Calculated properties

When Li4AgCl5 (R3m) (-2% uniaxial strain along [1-100]) is calculated with GW (G₀W₀@PBEsol), the calculated minimum direct band gap is 4.890 eV.
We ran HSE on B3Al2As4Sb (R3m) and found that its calculated minimum direct band gap is 0.952 eV, its directionally averaged hole effective mass (harmonic mean) is 0.296 mₑ, its Voigt–Reuss–Hill shear modulus is 68.50 GPa, its VRH Young's modulus is 166.8 GPa, its elastic stiffness coefficient c11 is 193.9 GPa and its elastic stiffness coefficient c12 is 44.43 GPa.
When Li2RbSb (No. 225) is calculated with HSE, the calculated minimum direct band gap is 2.125 eV, the directionally averaged hole effective mass (harmonic mean) is 0.241 mₑ, the elastic stiffness coefficient c11 is 60.09 GPa, the elastic stiffness coefficient c12 is 7.21 GPa and the elastic stiffness coefficient c44 is -1.95 GPa.
We ran HSE on ZnMg4S4Te (No. 44) and found that its calculated minimum direct band gap is 2.609 eV.
We ran r²SCAN0 on silver aluminium oxide (No. 194) and found that its calculated minimum direct band gap is 5.232 eV.
When Mg3ZnO4 (Pmmm) (at 16 GPa) is calculated with GGA-PBEsol, the calculated minimum direct band gap is 4.049 eV.
When Li2O (Fm-3m) (-0.5% uniaxial strain along [001]) is calculated with HSE, the calculated minimum direct band gap is 7.080 eV.
We ran HSE on Au2RbCsF8 (No. 44) and found that its calculated minimum direct band gap is 5.010 eV.
Measurements on Ca3SiO (Imma) find a band gap of 0.87 eV (powder, diffuse reflectance). We ran ωB97X on Ca3SiO (No. 74) and found that its calculated minimum direct band gap is 4.071 eV.
When Sr3SbBr3 (No. 221) is calculated with r²SCAN, the calculated minimum direct band gap is 1.908 eV.
We ran r²SCAN0 on half-Heusler BiPdSc and found that its calculated minimum direct band gap is 1.323 eV.
In experiments on In0.5Ga0.5N (alloy, wurtzite, P63mc), the band gap is 1.75 eV (film, 295 K, optical absorption). When InGaN2 (P-4m2) (at 15 GPa) is calculated with GLLB-SC, the calculated minimum direct band gap is 1.462 eV.
We ran M06-SX on GaBP2 (No. 156) (+1% uniaxial strain along [1-100]) and found that its calculated minimum direct band gap is 1.800 eV.
We ran CAM-B3LYP on ZnMgS2 (No. 115) (remark: doubtful: differences from other cells or methods may come from unequal k-meshes, smearings or other settings) and found that its calculated minimum direct band gap is 6.628 eV.
We ran r²SCAN on AlGa3P3Sb (No. 160) and found that its calculated minimum direct band gap is 0.295 eV.
When Sn2GeSi (No. 115) (at 4 GPa) is calculated with r²SCAN, the calculated minimum direct band gap is 0.612 eV.
When AlNaPH (No. 186) (at 10 GPa) is calculated with r²SCAN0, the calculated minimum direct band gap is 4.729 eV.
When thallium mononitrate (No. 160) (on the lattice of KNO3) is calculated with HSE, the calculated minimum direct band gap is 4.673 eV.
When AgScSO5 (C2/c) is calculated with r²SCAN-L, the calculated minimum direct band gap is 2.881 eV.
When InLaS2 (No. 38) is calculated with r²SCAN (remark: doubtful: the gap is so narrow that the bands may be crossed or inverted), the calculated minimum direct band gap is 0.769 eV.
We ran SCAN0 on K2Mg2Si2O7 (P-31m) and found that its calculated minimum direct band gap is 8.269 eV.
Experimentally, BiSBr (Pnma) has a smallest direct gap of 2.03 eV (film, photothermal deflection spectroscopy). When BiSBr (P21/m) (-0.8% biaxial strain in the (100) plane) is calculated with DD-r²SCANH, the calculated minimum direct band gap is 3.009 eV.
When Ag2SiS3 (No. 36) is calculated with SCAN0, the calculated minimum direct band gap is 3.738 eV.
When Al2TeSe (No. 160) (on the lattice of Ga2TeSe) is calculated with HSEsol, the calculated minimum direct band gap is 1.750 eV.